First-principles data

monoclinic Cu11NiGe4 [P21/m, monoclinic], (010)-oriented surface / r²SCAN (remark: on (010), next to Cu and Ni) / adsorption energy ΔE_ads of H2 dissociated into neighboring fragments, calculated with r2SCAN -0.97 eV
monoclinic Cu19O10 [P2/m, monoclinic] / r2SCAN+U+rVV10 / V/N 12.6 Å³ per atom
hexagonal InPdLu [P-62m, hexagonal] / r²SCAN / magnetic moment per atom 0.00 μB per atom
rhombohedral Cr5O12 [R-3, rhombohedral] / r2SCAN+U / incompressibility 29 GPa
Co3Ir4 [P63/m] / r²SCAN / largest local moment 2.04 Bohr magnetons / saturation magnetization 0.85 T / absolute DOS spin polarization at EF 3 % / energetic preference for ferromagnetism over the lowest-lying alternative ordering 24 meV per magnetic atom
Mn2Ti3O8 [P4332] / HSE / magnetic moment per atom 0.00 μB per atom
CrSi2-type tantalum digermanide, (11-21)-oriented surface / RPBE (remark: on (11−21), nearest to Ta) / RPBE energy barrier for dissociative chemisorption of N2(g) 1.07 eV / dissociation barrier of adsorbed N2 (RPBE) 1.75 eV / RPBE transition-state energy for N2 dissociation 1.07 eV
orthorhombic InSc3O6 [Ibca, orthorhombic] / r²SCAN / V/N 12.2 Å³ per atom
tetragonal Zn2MgTeSe2 [I-4m2, tetragonal] / r2SCAN+rVV10 / incompressibility 56 GPa
Ta2NbBi [P4/nmm] / r²SCAN / formation energy -0.01 eV per atom
Sn2NF [Pccm] / r2SCAN+rVV10 / magnetic moment per atom 0.00 μB per atom
hexagonal CoScGe [P-62m, hexagonal] / r²SCAN (remark: the magnetic order is undecided) / saturation magnetization 0.00 T / absolute DOS spin polarization at EF 0.00 % / energetic preference for ferromagnetism over the lowest-lying alternative ordering -36 meV per magnetic atom
ZnBe2Te3 [Cc] / HSE / formation energy -0.53 eV per atom
monoclinic V5KSe8 [C2/m, monoclinic] / r²SCAN (remark: the magnetic order is undecided) / magnetic moment per atom 0.14 μB per atom
orthorhombic VCdO3Cl [Pnma, orthorhombic] / r2SCAN+rVV10 / V/N 14.8 Å³ per atom
trigonal TiTlTe2 [P-3m1, trigonal] / r²SCAN / V/N 29.4 Å³ per atom
SrBiCuS3 [Pnma] / r²SCAN / incompressibility 52 GPa
orthorhombic BeSr2Sb2 [Ibam, orthorhombic] / r2SCAN+rVV10 / V/N 29.7 Å³ per atom
Ra3GaN3 [P4/mmm] / r²SCAN / density 7.35 g/cm^3 / ΔE vs. competing phases 92 meV/atom / cohesive energy (E_coh) 3.52 eV per atom
hexagonal AuLaSe [P63/mmc, hexagonal] / r2SCAN+rVV10 / V/N 24.5 Å³ per atom
tetragonal HfInAgS4 [P4122, tetragonal] / r2SCAN+rVV10 / formation energy -1.09 eV per atom
monoclinic ordered Cd0.5Zn0.5GeN2 [Pc, monoclinic], (010)-oriented surface, against: water / band alignment (HSE06, as a correction to r2SCAN+rVV10) (remark: about 0.4 eV more on a face of like energy) / band-edge overpotential for oxygen evolution χ(O₂) at pH 7 (HSE06) 1.00 eV
triclinic TcIn14MgO24 [P1, triclinic] / r²SCAN / formation energy -1.88 eV per atom
orthorhombic RbCsTe3 [Cmc21, orthorhombic] / r2SCAN+rVV10 / shear elastic modulus 9 GPa / Young's modulus E 21 GPa
tetragonal Th2Ba2LiONF8 [I-4m2, tetragonal] / DD-RSH-CAM with spin-orbit coupling / computed electronic band gap 6.46 eV
orthorhombic MoZnTeO6 [P21212, orthorhombic] / r²SCAN / V/N 13.2 Å³ per atom [experiment: volume 13.16 Å³/atom (293 K, diffraction)]
orthorhombic BiCdZnO6P [Pnma, orthorhombic] / GGA-PBEsol / V/N 13.1 Å³ per atom
hexagonal AcSi2 [P6/mmm, hexagonal], (11-22)-oriented surface / GGA-PBEsol / surface energy per unit area 0.85 J/m2
orthorhombic ordered WSe0.5S1.5 [Cmce, orthorhombic] / HSE / computed direct band gap 2.09 eV / bandgap calculated with spin–orbit coupling (SOC) 1.66 eV
tetragonal In10MgSe16 [P-4m2, tetragonal] / r2SCAN+rVV10 / formation energy -0.73 eV per atom
monoclinic In7HgCu7BaO16 [C2/m, monoclinic] / HSE / computed electronic band gap 1.66 eV
AlZr3Ti5WO20 [P1] / r²SCAN / shear elastic modulus 85 GPa / Young's modulus E 222 GPa